Simulation summary

Ni4GeSi [C2/m, monoclinic]
functional: PET-OMat-S (machine-learned potential)
remark: doubtful
cell volume per atom: 13.0 Å³/atom

CuAu-I GaAlAs2
functional: PBEsol+D3(BJ)
cell volume per atom: 22.2 Å³/atom

Ta3VO10 [Pm, monoclinic]
functional: DFT (PBEsol)
cell volume per atom: 13.3 Å³/atom

HfSnS4 [Cmmm, orthorhombic], +1% (001) biaxial strain
functional: PET-OMat-S (machine-learned potential)
cell volume per atom: 23.6 Å³/atom

MnCo4Ni3 [P-4m2], +1.5% biaxial strain in the (100) plane
functional: PET-OMat-S (machine-learned potential)
cell volume per atom: 11.2 Å³/atom

zinc-blende AlP [F-43m]
functional: DFT (PBEsol)
cell volume per atom: 20.4 Å³/atom

Se [C2/m, monoclinic], at 1.5 GPa
functional: PBE+D3(BJ)
cell volume per atom: 21.6 Å³/atom
experiment: Se (P21/c) at ambient pressure: volume = 30.28 Å³/atom (diffraction)

LaPd3B [Pm-3m, cubic], at 4 GPa
functional: r2SCAN meta-GGA
cell volume per atom: 16.5 Å³/atom
experiment: LaPd3B (Pm-3m) at ambient pressure: volume = 15.13 Å³/atom (diffraction)

Sr2TiPbO6 [P4/mmm, tetragonal]
functional: DFT (PBE)
cell volume per atom: 14.0 Å³/atom

SbGaNAs [R3m, rhombohedral]
functional: DFT-LDA
cell volume per atom: 19.0 Å³/atom

In3P2As [I-4m2]
functional: MACE-MPA-0 (machine-learned potential)
cell volume per atom: 27.6 Å³/atom

Fe3CoB4 [Pm, monoclinic], -1% [001] uniaxial strain
functional: PET-OMat-S (machine-learned potential)
cell volume per atom: 7.9 Å³/atom

SrZr3O6 [R32, rhombohedral]
functional: r2SCAN meta-GGA
cell volume per atom: 13.2 Å³/atom

Sr2HfSnO6 [P4/mmm, tetragonal], at 6 GPa
functional: DFT (PBEsol)
cell volume per atom: 13.1 Å³/atom

Ga3As2Bi [I-4m2, tetragonal]
functional: PET-OMAD-S+D3(BJ) (machine-learned potential)
cell volume per atom: 24.6 Å³/atom

Sr2VSnS6 [P-3m1, trigonal], at 6 GPa
functional: DFT (PBEsol)
cell volume per atom: 19.8 Å³/atom

4H-Si
functional: CHGNet 0.3.0 (machine-learned potential)
cell volume per atom: 20.3 Å³/atom
experiment: Si (Fd-3m): volume = 20.02 Å³/atom (300 K, diffraction)

In4C2Ge [R3m, rhombohedral], at 8 GPa
functional: DFT-LDA
cell volume per atom: 17.6 Å³/atom

ThZn4C4 [I4/m]
functional: DFT (PBEsol)
cell volume per atom: 12.6 Å³/atom

ScAg2Al [Fm-3m, cubic]
functional: WC
cell volume per atom: 17.3 Å³/atom
experiment: volume = 17.68 Å³/atom (diffraction)

HfV4C2N3 [R3m, rhombohedral], at 8 GPa
functional: PET-OMat-S (machine-learned potential)
cell volume per atom: 9.3 Å³/atom

Al3BN4 [Pm]
functional: PET-MAD-S 1.6 (machine-learned potential)
cell volume per atom: 9.2 Å³/atom

Au4C3 [R-3m, rhombohedral], at 5 GPa
functional: DFT (PBEsol)
cell volume per atom: 13.6 Å³/atom

GaAlNP [P3m1, trigonal], -2% (0001) biaxial strain
functional: DFT-LDA
cell volume per atom: 14.3 Å³/atom

Sr2CoTl2O6 [Cmce, orthorhombic]
functional: PBE+U
cell volume per atom: 15.1 Å³/atom

MgZn2S2Se [P3m1, trigonal], at 2 GPa
functional: DFT (PBEsol)
cell volume per atom: 20.8 Å³/atom

HfZrGe2O8 [I-4, tetragonal], +1% (001) biaxial strain
functional: SevenNet-0 (machine-learned potential)
cell volume per atom: 10.8 Å³/atom

In3Ga2AlN6 [P3m1, trigonal], -1.5% [11-20] uniaxial strain
functional: PET-OMat-S (machine-learned potential)
cell volume per atom: 13.6 Å³/atom

GaAlSb2 [R3m, rhombohedral], -3% [11-20] uniaxial strain
functional: DFT (PBEsol)
cell volume per atom: 28.5 Å³/atom

In3GaN4 [P3m1, trigonal], +1% (0001) biaxial strain
functional: PET-OMat-S (machine-learned potential)
cell volume per atom: 15.2 Å³/atom

HfZrO4 [Pc, monoclinic], -1% (100) biaxial strain
functional: MACE-MPA-0 (machine-learned potential)
cell volume per atom: 11.9 Å³/atom

LaYAl2O6 [P-3m1, trigonal]
functional: MACE-MPA-0 (machine-learned potential)
cell volume per atom: 12.9 Å³/atom